| Compound | Symmetry | Method | Remark | Enthalpy of formation [eV atom⁻¹] | experiment |
|---|---|---|---|---|---|
| SrAlP | P4/nmm, tetragonal | DFT (r2SCAN) | - | -0.8 | - |
| VTi3Si4 | Pmmm, orthorhombic | DFT (PBEsol) | - | -0.6 | - |
| Al2PAs | R3m | revPBE+D3(BJ) | doubtful: it includes the strain energy of another functional's geometry | -0.4 | - |
| Ti3Ge3S2O2 | C2, monoclinic | DFT (LDA) | doubtful: it includes the strain energy of another functional's geometry | -1.2 | - |
| Ru3Ir | Pmm2, orthorhombic | LAK | doubtful: it includes the strain energy of another functional's geometry | -0.1 | - |
| AlTaO4 | P-4m2, tetragonal | DFT (PBEsol) | doubtful: it includes the strain energy of another functional's geometry | -2.8 | - |
| NbTaCSi | Pmm2 | MACE-MPA-0 (machine-learned potential) | - | -0.2 | - |
| Zn2Pb | Fd-3m | PET-OMat-S (machine-learned potential) | - | 0.1 | - |
| AlBSb2 | P-3m1, trigonal | r²SCAN+rVV10 | doubtful: it includes the strain energy of another functional's geometry | 0.4 | - |
| TiO2 | P6222 | rSCAN | - | -3.2 | TiO2 (phase not stated): formation enthalpy = -226 kcal/mol (298 K) |
| BiNbTe5 | Pm | DFT (PBE) | - | 0.0 | - |
| colquiriite-type LiSrCrF6 | - | PBE+U | - | -3.5 | - |
| In2GaSb2As | Imm2, orthorhombic | WC | - | -0.1 | - |
| LiBiO3 | R-3, rhombohedral | DFT (PBEsol) | doubtful: it includes the strain energy of another functional's geometry | -1.3 | - |
| MgTe | F-43m | r²SCAN+D3(BJ) | doubtful: it includes the strain energy of another functional's geometry | -1.0 | MgTe (P63mc): formation enthalpy = -208 kJ/mol, or -1.08 eV/atom (powder, tabulated experimental enthalpy) |
| MnAl | Pm-3m | DFT (PBE) | not the ground state | -0.1 | MnAl (phase not stated): formation enthalpy = -43.4 kJ/mol |